According to HISS, the (100) facet of Ca2Pd2Cu (space group Immm) (4.2 Å film) has a calculated band gap of 0.00 eV. According to HISS, potassium cyanamide (space group C2/m) has a calculated band gap of 5.08 eV. According to DFT-HSE06, the (100) facet of GaAl2N3 (space group I-4m2) (7.8 Å film) has a calculated band gap of 3.25 eV. Measurements on GaAl2N3 (alloy, P63mc) find a band gap of 4.87 eV (film, optical transmittance and reflectance). At the DFT-HSE06 level, the (001) facet of Sr3In2P4 (space group Pnnm) (4.3 Å film) shows a calculated band gap of 1.56 eV. At the DFT-HSE06 level, the (11-20) surface of Cd3HgS2Se2 (space group R3m) (10.5 Å film) shows a calculated band gap of 1.92 eV. At the HISS level, the (100) facet of Ba2OHI (space group C2/m) (12.2 Å film) shows a calculated band gap of 4.41 eV. According to B3LYP, Sc2InF7 (space group Cmmm) has a calculated band gap of 5.12 eV. At the DFT-HSE06 level, Y2Sc3SiTe5 (space group C2/m) shows a calculated band gap of 0.00 eV.